DFT results

Task: estimate the rev-vdW-DF2 result for diamond (C) (-2.4% uniaxial strain along [111]).
Answer: atomic volume 5.6 Å³ per atom
Measurements on unstrained C (Fd-3m) find a volume of 5.67 Å³/atom (diffraction).

Q: What does DFT-PBEsol give for trigonal GaNaSbH (P3m1)?
A: The incompressibility is 28 GPa.